r2SCAN+rVV10 gives a neutral O vacancy (4-fold site) in CaFeGaO4 [Cmcm] (28-atom cell) (remark: doubtful: the moment doesn't fit the electron count, so bands are partly filled on this k-mesh) a M_tot per cell of 1.285 Bohr magnetons and a largest single-site spin moment (m_max) of 3.827 Bohr magnetons. SG4 predicts that PSi2Te3Y6 [C2/m] has an average DOS within approximately ±0.4 eV of the Fermi level of 0.256 states/eV per atom. HSE gives the (11-20) face of HInKSb [R3m] (6.8 Å film) a conduction band minimum below the vacuum level of 3.10 eV. SOGGA gives the (11-20) surface of YNi2Cu [R-3m] (8.1 Å film) (remark: doubtful: it includes the strain energy of another functional's geometry) a surface energy of 1.85 J/m^2. r²SCAN gives Cd4NbTa5 [Cmmm] an average nearest-neighbor distance around Nb (CN = 8) of 2.785 Å. r²SCAN gives the (001) face of Ag3Al [C2/c] (7.0 Å film) a work function of 4.63 eV. BEEF-vdW predicts that Ca2MgNi4Sb3 [P-4m2] has an average DOS within approximately ±0.4 eV of the Fermi level of 0.551 states/eV per atom. r²SCAN gives the (110) face of Cd4S3Se [Pmn21] (10.9 Å film) a surface energy of 0.40 J/m^2. HISS+SOC predicts that a neutral sulfur antisite on the tellurium site (S_Te) (next to 1 S, 3 Sb and 2 Te) in InS2Sb3Te4 [P1] (30-atom cell) (remark: doubtful: the step to a band edge, which was taken from another method's bands, may not hold here) has a calculated largest Eg near the Fermi energy of 0.789 eV and a calculated electronic gap between occupied and empty levels of 0.789 eV. r²SCAN predicts that a neutral Cu vacancy in BaCuO6I [P312] (54-atom cell) has a M_tot per cell of 7 Bohr magnetons and a largest single-site spin moment (m_max) of 1.006 Bohr magnetons. GGA-PBEsol predicts that a (10-10) surface slab of Al3CoNb2 (about 13 Å thick (on the ordered crystal's own axes), with Ti for the outermost Al) has an average nearest-neighbor distance ⟨dNN⟩ of 2.538 Å, a distance between the outermost atomic planes of 12.01 Å and a minimum distance d_min from a substitution site to any atom in the rest of the slab of 2.343 Å. MACE-MPA-0 (machine-learned potential) predicts that Hf4N4Nb [I4/m] has a bulk elastic modulus of 248 GPa. r2SCAN+D4 gives a neutral boron-site vacancy (V_B) (site 1 of 2) in Al2As5B2In [P1] (30-atom cell, from the pure elements) (remark: doubtful) a formation energy of 1.56 eV. r2SCAN+D3(BJ) predicts that 1T-TaTe2 [P-3m1] has an a-axis lattice constant of 3.696 Å, a unit-cell edge length c of 6.894 Å, a density ρ of 8.879 g cm⁻³, an average nearest-neighbor distance ⟨dNN⟩ of 2.788 Å and an average spacing between adjacent layers of 6.894 Å. In the lab, TaTe2 (C2/m) shows a density of 9.4 g/cm³. In the lab, TaTe2 (P-3m1) shows a = 3.7 Å (film, 1 layer, RHEED at room temperature). WC gives the (110) face of BeTe2Zn [I-42d] (8.3 Å film) (remark: doubtful: it includes the strain energy of another functional's geometry) a surface energy of 0.49 J/m^2. GGA-PBEsol gives barium metaniobate (BaNb2O6) [Pbam] a calculated largest Eg near the Fermi energy of 2.617 eV and a calculated electronic gap between occupied and empty levels of 2.617 eV. In experiments on BaNb2O6 (C2221), the band gap is 3.77 eV (powder, diffuse reflectance). r²SCAN predicts that a neutral nitrogen-site vacancy (V_N) (site 2 of 3) in C3N4Ti8 [C2/m] (30-atom cell) has an average DOS within approximately ±0.4 eV of the Fermi level of 0.479 states/eV per atom. PET-OMAD-S (machine-learned potential) predicts that substitutional molybdenum on the zirconium site (Mo_Zr) (14-fold site) in GeNZr3 [Cmcm] (1 in 18) has a substitutional energy of 1.65 eV. GGA-PBEsol predicts that the (001) face of N3Sr2V [C2/c] (6.1 Å film) has a surface energy of 1.00 J/m^2. GGA-PBEsol predicts that the (11-20) surface of IrB [P-6m2] (7.5 Å film) has a surface energy of 2.56 J/m^2. HSE predicts that the (100) face of CoGeV [Pnma] (11.9 Å film) (remark: doubtful: it includes the strain energy of another functional's geometry) has a surface energy of 2.06 J/m^2. AM05 gives the (010) face of CuPd4Sn [C2/m] (4.3 Å film) a work function of 4.51 eV. GGA-PBEsol gives the (100) face of Be2CaN2 [I4/mcm] (8.3 Å film) a surface energy of 2.55 J/m^2. GGA-PBEsol predicts that substitutional gallium on the zinc site (Ga_Zn) in Al2BaMgZn2 [P-3m1] (1 in 8) has a substitutional energy of -0.28 eV. rSCAN gives CaMgS2 [Cmcm] a hole eff. mass (directional harmonic avg.) of 0.556 m_e. r2SCAN+rVV10 gives the (100) face of Co5Ta [Cmmm] (5.3 Å film) an average DOS within approximately ±0.2 eV of the Fermi level of 0.761 states/eV per atom, a spin polarization ratio near the Fermi energy of -30.44 % and a largest single-site spin moment (m_max) of 1.981 Bohr magnetons. r²SCAN gives the (110) face of Cu2S2SeSn [Cmc21] (17.3 Å film) a surface energy of 0.45 J/m^2. r²SCAN predicts that a (110) surface slab of C5Ti6 (about 9 Å thick, with Nb for the outermost Ti) has a net magnetization of 0.08 μB per atom. BEEF-vdW gives the (110) face of Pt8Ta [I4/mmm] (5.9 Å film) (remark: doubtful: it includes the strain energy of another functional's geometry) a surface energy of 1.66 J/m^2. HSE predicts that substitutional manganese on the chromium site (Mn_Cr) in CrF6Na [R-3] (1 in 4) has a M_tot per cell of 3 Bohr magnetons and a largest single-site spin moment (m_max) of 0.996 Bohr magnetons. sX-LDA predicts that AsPdS [P213] has a calculated band-gap energy of 0.00 eV. MEAM (force field) predicts that the (11-20) face of Ni7Pd [R-3m] (5.0 Å film) has a surface energy of 1.92 J/m^2.